* InGa2Al2P5 [Imm2]: SevenNet-l3i5 (machine-learned potential) lowest zone-centre optic mode frequency (negative when imaginary) 73.96 cm-1
* Co3Rh3W2 [Amm2], uniaxial strain ε = +2% along [001]: DFT-PBEsol DOS within ~0.2 eV of EF 0.674 states/eV per atom, spin polarization near EF -8.79 %, largest local magnetic moment (spin contribution) 0.561 Bohr magnetons, uniaxial stress (+ tensile, − compressive) 7.542 GPa
* half-Heusler PtMgSb [F-43m]: PET-OMat-S (machine-learned potential) heat of formation -0.7 eV/atom
* Ni7Co2Fe3 [Pmmm], (001) in-plane biaxial strain of -1%: DFT-PBE atomic volume 11 A^3/atom
* w-AlN: MACE-MPA-0 (machine-learned potential) (remark: without LO-TO splitting) top zone-centre optical mode 722 cm-1 [measured: AlN (F-43m): highest zone-centre phonon = 646 cm⁻¹ (film, infrared spectroscopic ellipsometry)]
* Al5GaAs6 [Pmm2], uniaxial strain ε = +2% along [010]: PET-OMAD-S (machine-learned potential) strain energy Es 2.665 meV per atom, uniaxial stress (+ tensile, − compressive) 1.848 GPa
* ZrPbCO [P3m1]: SevenNet-l3i5 (machine-learned potential) (remark: doubtful: it includes the strain energy of another functional's geometry) heat of formation -0.7 eV/atom
* Sn5STe4 [I4/mmm]: DFT-PBEsol (remark: doubtful: it includes the strain energy of another functional's geometry) heat of formation -0.3 eV/atom
* Ga3InSe3S [P3m1], (0001) plane strained biaxially by -2.4%, remaining dimensions unchanged: HSE06@PBE computed band gap 1.9 eV
* GeSi7C8 [P3m1]: WC (remark: doubtful: it includes the strain energy of another functional's geometry) heat of formation -0.2 eV/atom
* rock salt SrSe: SevenNet-0+D3(BJ) (machine-learned potential) atomic volume 30 A^3/atom [measured: volume = 30.23 Å³/atom (diffraction)]
* HgBeS2 [P4/mmm]: DFT-PBE bulk modulus 83 GPa
* Ta2VC3 [Immm], +1.2% biaxial strain in the (001) plane: DFT (LDA) computed band gap 0.0 eV
* TaTe2 [R-3m], uniaxial strain ε = +3% along [11-20]: PBE+D3(BJ) DOS within ~0.2 eV of EF 0.638 states/eV per atom, mean carrier speed at the Fermi energy 4.890 10⁵ m/s, strain energy Es 6.542 meV per atom, uniaxial stress (+ tensile, − compressive) 2.741 GPa
* columbite-type SnO2: DFT (LDA) lowest zone-centre optic mode frequency (negative when imaginary) 138.8 cm-1, relative permittivity εr (electronic contribution, averaged over directions) 4.593, direction-averaged n(0) 2.143 [measured: SnO2 (P42/mnm): electronic permittivity = 4.05 (average over crystal directions); SnO2 (cassiterite, P42/mnm): refractive index = 2.029 (single crystal, at 589 nm, mean of the principal indices)]
* Sr2MgWO6 [I4/m], at 10 GPa: DFT-PBE (remark: doubtful) electron band mass 1.18 m_e
* CuGeAlAs2 [Pmmm]: DFT-PBE (remark: doubtful) DOS(EF) 0.431 states/eV per atom
* Co3NiCu [R3m], +0.8% uniaxial strain along [0001]: DFT-PBEsol atomic volume 11 A^3/atom
* RuNiGe4 [R-3m]: DFT-PBE atomic volume 17 A^3/atom
* GaInB2N4 [P4/mmm]: PET-MAD-S 1.6 (machine-learned potential) atomic volume 9 A^3/atom
* SnMgSeTe [Ima2]: HSE06@PBE computed lowest direct bandgap 0.634 eV
* Pt3PdSi4 [Amm2], [010] axis strained by +2%, remaining dimensions unchanged: MACE-MPA-0 (machine-learned potential) strain energy Es 3.692 meV per atom, uniaxial stress (+ tensile, − compressive) 4.035 GPa
* Cu4Ag2PtNi [P4/mmm]: EAM (force field) atomic volume 14 A^3/atom
* Ta2O5 [Pmm2]: hybrid DFT (HSE06) computed lowest direct bandgap 3.982 eV [measured: Ta2O5 (Amm2): band gap = 4.0 eV (powder, diffuse reflectance)]
* NbZrN2 [P4/mmm]: MACE-MPA-0 (machine-learned potential) bulk modulus 292 GPa
* HfSi4C5 [R3m], lattice fixed to that of TiSi4C5: DFT-PBEsol computed lowest direct bandgap 1.250 eV
* Al5In2As7 [I-4m2], (110) in-plane biaxial strain of +3%: DFT-PBEsol atomic volume 25 A^3/atom
* BiCo3F12 [Im-3m]: DFT (r2SCAN) computed k-mesh bandgap (can be wider than the actual bandgap, values under 0.1 eV given as 0) 0.84 eV
* Ga2TeSe [R3m], (0001) in-plane biaxial strain of +1%: PBE+D3(BJ) lowest zone-centre optic mode frequency (negative when imaginary) 49.49 cm-1
* InNi5La [P63/mmc]: DFT-PBE heat of formation -0.3 eV/atom
* B4PN3 [P-43m]: WC electron band mass 0.35 m_e
* VCoNiSi6 [I4mm]: MACE-MPA-0 (machine-learned potential) atomic volume 14 A^3/atom